{"formula": "Cd2Zn4SSe5", "sg": "Cm", "xc": "r²SCAN", "atomic volume [Å³ per atom]": 24.1}
{"formula": "monoclinic TaNi7", "sg": "C2/m, monoclinic", "case": "in the ferromagnetic phase", "xc": "GGA-PBEsol", "atomic volume [Å³ per atom]": 11.1}
{"formula": "trigonal AlAsSiS", "sg": "P3m1, trigonal", "xc": "HSE06+D3", "atomic volume [Å³ per atom]": 22.9}
{"formula": "monoclinic La2Sc4As2S", "sg": "Cm, monoclinic", "xc": "r²SCAN+D3(BJ)", "atomic volume [Å³ per atom]": 23.6}
{"formula": "monoclinic HfTiCSi", "sg": "Pm, monoclinic", "case": "+3% equibiaxial strain in (100)", "xc": "PET-OMAD-S (machine-learned potential)", "atomic volume [Å³ per atom]": 14.4}
{"formula": "monoclinic nickel(II) chloride", "sg": "P2_1/c, monoclinic", "xc": "optPBE-vdW", "atomic volume [Å³ per atom]": 21.3, "measured": "NiCl2 (R-3m): volume 20.31 Å³/atom (diffraction)"}
{"formula": "C2MgN2Se2", "sg": "P21/c", "case": "at 4.5 GPa", "xc": "r²SCAN+D3(BJ)", "atomic volume [Å³ per atom]": 16.2}
{"formula": "Mo2SSe3", "sg": "P3m1", "xc": "PET-OMat-S+D3(BJ) (machine-learned potential)", "atomic volume [Å³ per atom]": 19.1}
{"formula": "rhombohedral Na3ScCl6", "sg": "R-3, rhombohedral", "xc": "GGA-PBEsol", "atomic volume [Å³ per atom]": 24.5}
{"formula": "monoclinic CaTiAs2O8", "sg": "C2/m, monoclinic", "xc": "GGA-PBEsol", "atomic volume [Å³ per atom]": 13.2}
{"formula": "monoclinic Mg4In4Sn", "sg": "Cm, monoclinic", "xc": "PET-OMAD-S (machine-learned potential)", "atomic volume [Å³ per atom]": 23.3}
{"formula": "hexagonal AgAl3", "sg": "P6_3/mmc, hexagonal", "xc": "r²SCAN", "atomic volume [Å³ per atom]": 17.9}